Computed values

| crystal | space group | case | functional | remark | result | experiment |
|---|---|---|---|---|---|---|
| Ga₅N₃P₂ | No. 160 | (0001)-plane biaxial strain: -1.5% | DFT-r2SCAN | - | perpendicular strain ε⊥ along the (0001) normal 0.677 % | - |
| CrFe₄Rh | No. 216 | (001) plane strained biaxially by +2.25%, remaining dimensions unchanged | DFT-PBEsol | doubtful | strain-induced change in total energy 15.22 meV per atom; average in-plane normal stress (+ tensile, − compressive) 8.986 GPa | - |
| Sc4CGa2 | I4/mmm | - | SevenNet-0 (machine-learned potential) | - | average volume per atom 20 Å³/atom | - |
| ordered Zn₁.₅Cd₀.₅SnO₃ | No. 99 | - | DFT-HSE06 | - | calculated Eg 0.9 eV | - |
| Co₃Zn₂B₂ | No. 65 | - | DFT-PBEsol | - | bulk modulus K 186 GPa | - |
| Fe₂Au₃Ge | No. 194 | - | DFT-PBEsol | - | formation enthalpy 0.4 eV per atom | - |
| MoNi5Si6 | P4mm | - | WC | - | formation enthalpy -0.5 eV per atom | - |
| ordered In₀.₄Al₀.₆N | No. 12 | (001) plane strained biaxially by +2%, remaining dimensions unchanged | PET-MAD-S 1.6+D3(BJ) (machine-learned potential) | - | strain-induced change in total energy 13.59 meV per atom; average in-plane normal stress (+ tensile, − compressive) 10.26 GPa | - |
| K2MnFeC6N6 | Fm-3m | - | DFT-r2SCAN | - | calculated Eg 2.9 eV | - |
| Sc₄GeAsTe₂ | No. 10 | - | DFT-HSE06 | - | average volume per atom 23 Å³/atom | - |
| TiVGe₄ | No. 22 | (001)-plane biaxial strain: +2.4% | revTPSS | - | density of states N(E) averaged over approximately EF ± 0.2 eV 0.476 states/eV per atom | - |
| LaNiO3 | Imma | - | HSEsol | - | calculated Eg 0.0 eV | LaNiO3 (R-3c): band gap 0 eV (a metal, no gap) |
| ordered Ba₀.₅Ca₀.₅TiO₃ | No. 38 | - | MACE-MPA-0 (machine-learned potential) | - | average volume per atom 13 Å³/atom | - |
| Ca₂Ni₆SnC | No. 166 | (0001)-plane biaxial strain: +2.4% | DFT-r2SCAN | doubtful: the average over energy may be far from the value at the Fermi level itself, and can even change the other way | density of states N(E) averaged over approximately EF ± 0.2 eV 0.540 states/eV per atom | - |
| Hf6AlGaN | F-43m | on the lattice of Hf6InGaN | DFT-r2SCAN | - | calculated Eg 0.0 eV | - |
| Cs3YF6 | Fm-3m | - | HSE06+BSE | - | n(589 nm) with excitonic effects 1.563 | - |
| Re₂CrMn₃ | No. 166 | - | DFT-r2SCAN | without LO-TO splitting | highest optical phonon frequency at Γ 322 cm^-1 | - |
| Nb15Co | Cmmm | +1.6% uniaxial strain along [010] | GFN1-xTB (tight binding) | - | strain-induced change in total energy 1.877 meV per atom; tension-positive uniaxial stress 1.646 GPa | - |
| C₄H₉NO₂Se | No. 2 | pressure: 6 GPa | r2SCAN+D3(BJ) | - | average volume per atom 7 Å³/atom | - |
| Ga₂Al₄AsBi₅ | No. 156 | (112̄0)-plane biaxial strain: +2% | DFT-PBEsol | - | unit cell dimension a 4.463 Å; cell length c 21.98 Å; mass density 6.096 g cm⁻³; avg. NN distance rNN 2.685 Å; distance from arsenic to the closest atom in its first coordination shell 2.498 Å; longest As–neighbour distance in the first coordination sphere 2.675 Å | - |
| CsNaMgPb | No. 40 | +1.5% uniaxial deformation along [001], cell otherwise fixed | DFT-HSE06 | - | calculated Eg 0.0 eV | - |
| MgTiRh4Zn2 | I-4m2 | - | DFT-HSE06 | - | density of states N(E) averaged over approximately EF ± 0.4 eV 0.303 states/eV per atom | - |
| Hg₄Zn₂Se₅Te | No. 156 | - | Stillinger-Weber (force field) | - | G_VRH 20.14 GPa; E_Hill 53.92 GPa; elastic stiffness constant C11 84.56 GPa; elastic stiffness constant C12 43.49 GPa; elastic stiffness constant C13 39.31 GPa; elastic stiffness constant C33 86.96 GPa | - |
| AgCu₈In₃ | No. 160 | - | DFT-r2SCAN | - | unit cell dimension a 4.939 Å; cell length c 24.57 Å; mass density 9.222 g cm⁻³; avg. NN distance rNN 2.601 Å | - |